Simulation summary

HSE06 hybrid DFT predicts that RhC6N6H3 [P-31m] (ε_biax = -1.2% in the (0001) plane) has an average volume per atom of 14 Å^3/atom.
PET-OMat-S (machine-learned potential) predicts that VPt4Si5 [P3m1] has an average volume per atom of 16 Å^3/atom.
DFT (PBEsol) predicts that MgHg2Zn3Se6 [Pmm2] has an average volume per atom of 25 Å^3/atom.
SOGGA predicts that NbPt3 [Pm-3m] (-1.5% uniaxial strain along [001]) has an average volume per atom of 15 Å^3/atom. As measured, unstrained NbPt3 (P21/m) has a volume of 15.35 Å³/atom (diffraction).
WC gives Hf2NbB6 [P6/mmm] an average volume per atom of 10 Å^3/atom.
HISS predicts that Mn4FePtNi4 [P4mm] (ε_biax = +1.6% in the (001) plane) has an average volume per atom of 14 Å^3/atom.
DFT (PBEsol) gives Ta3Co5 [Cmmm] (at 4 GPa) an average volume per atom of 13 Å^3/atom.
DFT-LDA predicts that PbCdSe2 [Pmmn] has an average volume per atom of 27 Å^3/atom.